## tetragonal WSi2 (I4/mmm), (110) surface, 9.1 Å film
PBE results
density of states N(E) averaged over approximately EF ± 0.2 eV: 0.530 states/eV per atom

## TiBi2AlO6 (R-3)
r2SCAN results
density of states N(E) averaged over approximately EF ± 0.2 eV: 0.301 states/eV per atom

## ordered Hf₀.₅Zr₀.₅C (P4/mmm)
r2SCAN+rVV10 results
density of states N(E) averaged over approximately EF ± 0.4 eV: 0.129 states/eV per atom

## Cd2Zn3S3Se2 (R3m), (11-20) surface, 3.9 Å film
PBEsol results
electron affinity (EA): 3.4 eV

## LaCu2Ge2 (I4/mmm), (100) surface, 6.3 Å film
PBEsol results
specific surface energy: 1.5 J/m²

## Sn₃HfSe₈ (P-3m1)
PBE+D3(BJ) results
theoretical density: 6.355 g/cc
⟨dNN⟩: 2.702 Å
cell length a: 7.640 Å
unit-cell edge length c: 6.029 Å
mean separation ⟨d⟩ between tin and its 6 closest neighbors: 2.733 Å
mean separation ⟨d⟩ between hafnium and its 6 closest neighbors: 2.694 Å

## tetragonal tin(II) oxide, nanosheet, 3 monolayers
PBEsol+D3 results
theoretical E_gap: 0.4 eV
lab value: SnO (P4/nmm): optical gap 4.2 eV (nanostructure, 1 layer, electron energy-loss onset)

## ordered Al₀.₅In₀.₅N (Pmc2₁)
PBEsol results
atomic volume: 13 Å^3/atom

## Ti (P6/mmm), (0001) surface, 13.0 Å film
PBE results
density of states N(E) averaged over approximately EF ± 0.2 eV: 1.262 states/eV per atom

## PtCu (R-3m)
LDA results
theoretical E_gap: 0.0 eV

## SiCO₄ (P2₁), C-site B, sublattice concentration 1/4
PET-OMat-S+D3(BJ) (machine-learned potential) results
ΔE_sub: -2.6 eV

## ScGaAl2O6 (R3), neutral Ga vacancy, 40-atom cell
PBEsol results
total magnetic moment per cell: 3 μ_B
largest local magnetic moment (spin contribution): 0.421 μ_B

## GaBAsSb (R3m)
PET-MAD-S 1.6 (machine-learned potential) results
wavenumber of the lowest-lying optical phonon at the Brillouin zone centre (negative if imaginary): 76.13 cm^-1

## ScBiAl2O6 (R3), neutral Sc vacancy, 40-atom cell, from the pure elements
LDA results
remark: doubtful: it includes the strain energy of another functional's geometry
formation energy: 12.4 eV

## WMo3SSe7 (Cm)
r2SCAN+D3(BJ) results
average spacing between adjacent layers: 6.468 Å

## NbRuAl2 (I-4m2), Cu substituting for Ru, 1 in 8
PET-OMat-S (machine-learned potential) results
ΔE_sub: 0.9 eV